* Sr3AsN [Pm-3m]: HSE calculated direct band gap 1.22 eV, calculated band gap in the presence of spin-orbit coupling 1.19 eV
* Sr3Al3N5 [P-1]: HSE calculated direct band gap 3.55 eV, calculated band gap in the presence of spin-orbit coupling 3.34 eV
* CdZn4Se4S [Imm2]: HSE calculated direct band gap 2.24 eV, calculated density 5.08 g/cc, formation energy ΔEcp relative to the most competing phases 13 meV atom⁻¹
* BiScSe3 [Pnma]: HSE calculated direct band gap 1.83 eV, calculated band gap in the presence of spin-orbit coupling 1.35 eV, calculated density 5.99 g/cc, formation energy ΔEcp relative to the most competing phases 10 meV atom⁻¹
* Ag2MgSiTe4 [I-42m]: HSE calculated direct band gap 1.43 eV, calculated band gap in the presence of spin-orbit coupling 1.20 eV
* Ce2Zr2O7 pyrochlore: r²SCAN calculated direct band gap 0.96 eV
* Fe2TiO5 [Cmcm]: r2SCAN+U+rVV10 calculated direct band gap 2.59 eV; vs observed: Fe2TiO5 (alloy, Cmcm): smallest direct gap 2.16 eV (diffuse reflectance)
* MgZn2S3 [Fdd2]: HSE calculated direct band gap 3.71 eV